DFT results

Calculations on GaAl2N3 [P3m1] (P3m1 order with 17% unlike pairs) with HSE06@PBE yield a computed E_g of 4.47 eV. In experiments on GaAl2N3 (alloy, P63mc), the band gap is 4.87 eV (film, optical transmittance and reflectance).
With HSE06@PBE, we obtain for HfO8Si2Sn [I-4m2] (shear strain of +4.5% between the [100] and [001] directions) a computed E_g of 4.40 eV.
With PBEsol, we obtain for cubic perovskite CaCsF3 (shear strain of +3.38% between the [110] and [001] directions) (remark: without LO-TO splitting) a top zone-centre optical mode of 370 cm-1.
With LAK, we obtain for rock-salt AgCl a Voigt–Reuss–Hill shear modulus of 8.49 GPa, a Young's modulus (Voigt–Reuss–Hill average) of 24.01 GPa, a stiffness matrix element C11 of 62.93 GPa, a stiffness matrix element C12 of 37.73 GPa and a stiffness matrix element C44 of 6.49 GPa. Measurements on it find a shear modulus of 7.94 GPa (rock salt, 295 K, Hill average of single-crystal elastic constants, ultrasonic pulse), a Young's modulus of 20 GPa, a C11 of 59.6 GPa (single crystal), a C12 of 35.8 GPa (295 K) and a C44 of 6.2 GPa (295 K).
With LDA, we obtain for ordered Hf0.75Zr0.25O2 [P-4m2] an electron effective mass m* of 0.87 m_0.
With PBEsol, we obtain for Ba2BiO6Ta [P4/mmm] a volume of 15.6 Å³/atom.
With PBE+D3(BJ), we obtain for Br2MoN2Ta [P-6m2] an E_f of -0.08 eV per atom.
Calculations on Ru3SiSnY [P-6m2] with PBE yield a net spin moment of 0.09 μB/atom.